Computed values

tetragonal PtLaBN [P4/nmm, No. 129]
functional: optPBE-vdW
volume: 14.8 Å³/atom

orthorhombic Si2CN4 [Aea2, No. 41], -2.4% uniaxial strain along [100]
functional: GFN1-xTB (tight binding)
volume: 14.2 Å³/atom

rhombohedral Tl4CdP4S [R3m, No. 160]
functional: optB86b-vdW
volume: 27.5 Å³/atom

hexagonal Rh6MoW [P-6m2, No. 187]
functional: r2SCAN+SOC
volume: 14.0 Å³/atom

orthorhombic InScY2N4 [Cmmm, No. 65]
functional: TM
volume: 13.4 Å³/atom

Hf4PtPd [P4/mmm], -1.2% uniaxial strain along [001]
functional: HSE
volume: 19.4 Å³/atom

CdPbO3 [R-3]
functional: SevenNet-0 (machine-learned potential)
volume: 14.7 Å³/atom

orthorhombic MgSr2As2 [Cmc2_1, No. 36]
functional: PET-MAD-S 1.6 (machine-learned potential)
volume: 28.8 Å³/atom

orthorhombic GaZnPO [Pca2_1, No. 29]
functional: r²SCAN
volume: 15.6 Å³/atom

trigonal InCdCrF6 [P312, No. 149]
functional: GGA-PBEsol
volume: 16.8 Å³/atom

tetragonal CuTiZr [P4/mmm, No. 123]
functional: HSE
volume: 17.4 Å³/atom

tetragonal Ga4AsSb3 [I-42m, No. 121]
functional: GGA-PBEsol
volume: 27.0 Å³/atom

trigonal CMo2 [P-3m1, No. 164], +0.75% biaxial strain in the (10-10) plane
functional: mBEEF
volume: 12.4 Å³/atom

SbN9 [R-3], at 8 GPa
functional: PET-OMat-S+D3(BJ) (machine-learned potential)
volume: 11.7 Å³/atom

monoclinic Cu4Li3NaS4 [C2/m, No. 12]
functional: HSE12s
remark: doubtful: this method may have relaxed the cell to another structure than the given one
volume: 15.2 Å³/atom

wolframite-type magnesium molybdate
functional: PET-OMAD-S (machine-learned potential)
volume: 10.9 Å³/atom
measured: MgMoO4 (C2/m): volume = 13.23 Å³/atom (293 K, diffraction)

orthorhombic TlTeS [Cmcm, No. 63], at 4.5 GPa
functional: r²SCAN
volume: 25.0 Å³/atom

rhombohedral Zn3CaSeTe3 [R3m, No. 160], +0.8% biaxial strain in the (0001) plane
functional: GGA-PBEsol
volume: 29.8 Å³/atom

tetragonal CdSiN2 [I-4m2, No. 119]
functional: HSE
volume: 19.5 Å³/atom

tetragonal TiAg4Te4 [I-42m, No. 121], -3% biaxial strain in the (110) plane
functional: HISS+SOC
volume: 28.8 Å³/atom

B3 magnesium selenide, -1.5% biaxial strain in the (001) plane
functional: PET-OMat-S (machine-learned potential)
volume: 26.7 Å³/atom

monoclinic BiYSr2O6 [C2/m, No. 12]
functional: r²SCAN
volume: 14.9 Å³/atom

CdSbI [P21/m]
functional: optB88-vdW
volume: 40.5 Å³/atom

monoclinic ZnCd3Se3Te [Cm, No. 8], -0.75% uniaxial strain along [100]
functional: HSE
volume: 28.9 Å³/atom

trigonal Ga2Rh2Ge [P-3m1, No. 164]
functional: MACE-MPA-0 (machine-learned potential)
volume: 16.1 Å³/atom

CdCrF6 [R-3]
functional: r²SCAN
volume: 13.3 Å³/atom
measured: volume = 13.42 Å³/atom (diffraction)

tetragonal NbCsNa2O4 [I-42m, No. 121], -1% biaxial strain in the (001) plane
functional: HISS
volume: 17.7 Å³/atom

monoclinic Si3C2 [Cm, No. 8], -0.8% biaxial strain in the (001) plane
functional: HSE
volume: 11.6 Å³/atom

InAl2BN4 [P-42m], +3% biaxial strain in the (001) plane
functional: r²SCAN
volume: 10.5 Å³/atom

fluorite calcium fluoride, +2% biaxial strain in the (110) plane
functional: GGA-PBEsol
volume: 13.6 Å³/atom
measured: unstrained CaF2 (Fm-3m): volume = 13.59 Å³/atom (298 K, diffraction)

tetragonal Mo2ZrCN2 [I4mm, No. 107]
functional: GGA-PBEsol
volume: 10.8 Å³/atom

Be4Se3O [P-43m]
functional: N12-SX
volume: 14.0 Å³/atom